Simulation summary

PET-OMat-S+D3(BJ) (machine-learned potential) predicts that BiSbSeTe$_{2}$ (R3m) has a V/N of 30.9 Å³ per atom.
r2SCAN meta-GGA gives UCoBa$_{2}$O$_{6}$ (Fm$\bar{3}$m) a V/N of 14.5 Å³ per atom.
PBEsol+D3(BJ) predicts that δ-AlK$_{3}$F$_{6}$ (started as Fm-3m) has a V/N of 15.0 Å³ per atom.
In experiments on InAgTe2 (I-42d), the volume is 33.02 Å³/atom (diffraction). DFT (PBEsol) predicts that InAgTe$_{2}$ (Amm2) has a V/N of 33.2 Å³ per atom.
r2SCAN meta-GGA gives Ga$_{2}$In$_{2}$Au$_{7}$ (C2/m) (at 15 GPa) a V/N of 17.0 Å³ per atom.
DFT (PBEsol) predicts that Au$_{8}$Rh (I4/mmm) (+3% uniaxial strain along [001]) has a V/N of 16.6 Å³ per atom.
r2SCAN meta-GGA gives Al$_{2}$W$_{3}$Ti$_{2}$Ta (C2) a V/N of 16.0 Å³ per atom.
DFT (PBEsol) predicts that Cs2AgCuBr6 (I4/mmm) has a V/N of 30.3 Å³ per atom.
DFT (PBEsol) gives VNb2TiN4 (P3m1) a V/N of 9.8 Å³ per atom.
DFT-LDA gives InZnSbTe (R3m) a V/N of 31.1 Å³ per atom.
r2SCAN meta-GGA predicts that NiHfGeSi (P4/nmm) has a V/N of 15.3 Å³ per atom.
r²SCAN-L gives Au$_{3}$Pd$_{4}$Cr (I4/mmm) (spins ferromagnetic) a V/N of 16.2 Å³ per atom.
r²SCAN+D3(BJ) gives Fe$_{8}$S$_{4}$TeSe$_{3}$ (I4mm) (+3.6% uniaxial strain along [100]) a V/N of 17.5 Å³ per atom.
r²SCAN+D3(BJ) gives Nb$_{4}$SSe$_{6}$Te (Cm) a V/N of 22.6 Å³ per atom.
DFT (PBEsol) gives Cu3AsSe4 (P-43m) a V/N of 21.2 Å³ per atom.
MACE-MPA-0 (machine-learned potential) predicts that Fe$_{3}$CoN$_{4}$ (Pmm2) has a V/N of 9.4 Å³ per atom.